We ran r²SCAN+rVV10 on β-selenious anhydride and found that its V/N is 13.9 Å3/atom. In experiments on SeO2 (P42/mbc), the volume is 14.75 Å³/atom (286 K, diffraction).

When intermetallic CsTi₂W₅Bi (space group P4/nmm, #129) is calculated with r²SCAN+rVV10, the V/N is 22.0 Å3/atom.

When the cesium lanthanum yttrium telluride CsLa₂Y₂Te₅ (space group P6₃/mmc, #194) is calculated with r²SCAN+rVV10, the V/N is 34.6 Å3/atom.

When the yttrium zirconium oxide Y₃ZrO₆ (space group R3̄, #148) is calculated with r²SCAN, the V/N is 14.5 Å3/atom.

We ran r²SCAN on Al₅Mg₃BiLa₁₂Se₂₇ (space group P1, #1) and found that its V/N is 26.5 Å3/atom.

When Ga₃Sb₂As (space group Cmc2₁, #36) is calculated with r²SCAN+rVV10, the V/N is 26.4 Å3/atom.

We ran r²SCAN on the neodymium yttrium tantalum oxide NdY₂Ta₃O₁₂ (space group C2/c, #15) and found that its V/N is 12.6 Å3/atom.

We ran r²SCANh on the lutetium silver bismuth oxide Lu₁₅AgBi₁₆O₄₈ (space group P1, #1) and found that its V/N is 15.3 Å3/atom.